First-principles data

orthorhombic SrCaZnN2 in Cmcm was studied in LDA, where its V/N equals 16.6 A^3/atom.
NaCl-type barium sulfide was studied in revTPSS, where its calculated electronic band gap equals 2.24 eV. Experimentally, it has a band gap of 3.81 eV (NaCl structure, 2 K, indirect, X-Gamma).
Within PBEsol, rhombohedral Al4C3 in R-3m (+1% biaxial strain in the (0001) plane, other dimensions held) is found to have a static dielectric constant κ of 18.0.
Within PBEsol, rhombohedral NaNS3 in R-3c is found to have a DOS near EF (about ±0.2 eV) of 0.101 states/eV per atom, a modulus of rigidity (Hill average) of 8.93 GPa, a Young's modulus (Voigt–Reuss–Hill average) of 23.41 GPa, an elastic constant C11 of 59.65 GPa, an elastic constant C12 of 28.82 GPa and an elastic constant C13 of 17.15 GPa.
Within PBE+D3, cubic Al3InP4 in P-43m (remark: doubtful: it includes the strain energy of another functional's geometry) is found to have an enthalpy of mixing ΔH_mix from the F-43m end members InP and AlP of -34.63 meV atom⁻¹.
cubic Re3Os in Pm-3n was studied in PET-OMat-S (machine-learned potential), where its V/N equals 15.1 A^3/atom.
Within PBEsol, 15R-silicon carbide is found to have a calculated minimum direct energy gap of 3.135 eV. In the lab, SiC (3C, F-43m) shows a smallest direct gap of 6.0 eV (298 K).
Within r2SCAN, antiperovskite Sc3AlC (remark: doubtful) is found to have a DOS near EF (about ±0.2 eV) of 0.133 states/eV per atom.
Within PET-OMAD-S (machine-learned potential), cubic AlB3N4 in P-43m is found to have a compression modulus of 304 GPa.
tetragonal GaAl2N3 in I4/mmm was studied in LDA, where its electron effective mass m* equals 0.46 m_0.
cubic K8Se3S in Pm-3m was studied in PBEsol, where its V/N equals 35.4 A^3/atom.
vacancy-ordered double perovskite Rb2SnCl6 in Fm-3m was studied in PBEsol (remark: without LO-TO splitting), where its highest phonon wavenumber at q = 0 (without LO–TO splitting) equals 299 cm^-1. When it is measured, the highest zone-centre phonon is 318.2 cm⁻¹ (single crystal, 295 K, Raman).